First-principles data

## ordered In₀.₆₂₅Al₀.₃₇₅P in R3m, neutral indium vacancy (V_In) (site 1 of 5), 48-atom cell
PBEsol results
mean radial displacement of the defect's first coordination shell (positive outward): -0.342 Å
maximum host-atom displacement: 0.410 Å

## ordered SnSTe₀.₇₅Se₀.₂₅ in P3m1
PET-MAD-S 1.6+D3(BJ) (machine-learned potential) results
G_VRH: 14.72 GPa
Hill Young's modulus EH: 38.19 GPa
c11: 83.96 GPa
c12: 38.50 GPa
c13: 14.52 GPa
c33: 29.25 GPa

## HInO₂ in Pmn2₁, (100) facet, 13.3 Å film
PBE+D4 results
E_vac − E_CBM: 4.91 eV

## ZrPtS₂Se₂ in Pm
r2SCAN+rVV10 results
remark: doubtful: it includes the strain energy of another functional's geometry
enthalpy of formation: -1.03 eV atom⁻¹

## CsSrGa₄H₄ in P2/m, neutral interstitial carbon (Cᵢ), 40-atom cell
PBEsol results
maximum host-atom displacement: 2.676 Å

## Ta₂NbC₃ in Immm, (010) facet, 4.4 Å film
LDA results
remark: doubtful: it includes the strain energy of another functional's geometry
surface energy γ: 2.08 J m-2

## InSb₃Te₆ in Cm, sheet, 1 layer
PBE+D3(BJ) results
remark: doubtful
ionization potential: 4.88 eV

## tetragonal HfO₂, (100) facet, 21.6 Å film
rev-vdW-DF2 results
theoretical E_gap: 3.72 eV
lab value: bulk HfO2 (phase not stated): band gap 5.9 eV

## B1 HfN
PBEsol results
atomic volume: 11.4 Å3/atom
lab value: volume 11.53 Å³/atom (diffraction)

## GaAl2PAs2 in Imm2, (010) surface, 18.0 Å film
HSE06@PBE results
ionization potential: 5.67 eV

## Y2Se3 in R-3m, sheet, 1 layer
HSE03 results
theoretical smallest direct gap: 3.155 eV

## ordered Mg₀.₂Cd₀.₈Se₀.₄Te₀.₆ in I4̄m2, (100) facet, 4.5 Å film
vdW-DF results
remark: doubtful: it includes the strain energy of another functional's geometry
surface energy γ: 0.30 J m-2

## Hf₂ZrTi₃H₆ in Pm
SevenNet-l3i5 (machine-learned potential) results
G_VRH: 20.57 GPa
Hill Young's modulus EH: 58.59 GPa
highest Γ-point phonon frequency of the simulation cell: 1825 cm⁻¹
enthalpy of mixing ΔH_mix from the Pm end members ZrTiH₂ and HfTiH₂: 1.676 meV/atom

## Mo3S4SeTe in Cm, sheet, 3 layers
r2SCAN+D3(BJ) results
cleavage energy: 0.48 J m-2

## Ba₄Zn₂Bi₃Sb in Cm
PET-OMAD-S (machine-learned potential) results
bulk modulus B0: 29 GPa

## HfZrVTe₆ in Cm, sheet, 2 layers
PBE+D3(BJ) results
net spin moment: 0.17 μB per atom

## HfSi3O8 in Immm
r2SCAN results
highest Γ-point phonon frequency of the simulation cell: 963.4 cm⁻¹

## KLaTi2O6 in I-42m, (100) surface, 8.3 Å film
SevenNet-0 (machine-learned potential) results
surface energy γ: 0.78 J m-2

## MoSeTe in R3m, sheet, 1 layer
optB86b-vdW results
remark: doubtful
ionization potential: 5.71 eV

## ZrMoTe₈ in P422
PBE results
remark: without LO-TO splitting
highest Γ-point phonon frequency: 210 cm⁻¹

## TaW in Cmme, (110) facet, 9.2 Å film
EAM (force field) results
surface energy γ: 2.63 J m-2

## TiTaC₂ in P4/mmm, (110) facet, 6.6 Å film
LDA results
theoretical E_gap: 0.00 eV

## Ga₃AsP₂O₁₂ in C2
PBEsol results
average distance d_avg from P to the 4 nearest atoms: 1.543 Å
average distance d_avg from As to the 4 nearest atoms: 1.706 Å

## r-BN in R3m, neutral boron vacancy (V_B), 50-atom cell, N-rich
r2SCAN+rVV10 results
energy of formation: 7.62 eV

## ordered Cd₀.₅Mg₀.₅S₀.₅Se₀.₅ in Pmm2, arsenic substitutional on sulfur (As_S), 1 in 8
r2SCAN results
substitution energy: 2.85 eV

## ordered HfS₁.₅Se₀.₅ in P3m1, indium substitutional on hafnium (In_Hf) (next to 6 S), 1 in 8
optB88-vdW results
substitution energy: 4.61 eV

## LiSc3 in Pm-3m
PBE results
enthalpy of formation: 0.23 eV atom⁻¹

## ordered In₀.₇₅Ga₀.₂₅As in Cm, (010) facet, 4.2 Å film
PBEsol results
E_vac − E_CBM: 3.61 eV

## Hf₂ZrCN₂ in Imm2, (010) facet, 9.1 Å film
PBE results
vacuum work function: 2.44 eV

## InGaP2 in P3m1, (11-20) surface, 8.0 Å film
LAK results
remark: doubtful: it includes the strain energy of another functional's geometry
surface energy γ: 0.65 J m-2

## Ru₂Pt in Immm, (010) facet, 3.8 Å film
BLYP results
remark: doubtful: it includes the strain energy of another functional's geometry
surface energy γ: 2.12 J m-2

## Al5P2As3 in I-4m2
r2SCAN results
theoretical smallest direct gap: 1.941 eV